DFT results

We ran MACE-MPA-0 (machine-learned potential) on NiMnPtPdCo₂Fe₂ (R3m) (at 6 GPa) and found that its volume is 12.5 Å³/atom. In the lab, ZrO2 (P42/nmc) shows a volume of 11.16 Å³/atom (diffraction). When tetragonal zirconia is calculated with optB88-vdW, the volume is 11.5 Å³/atom.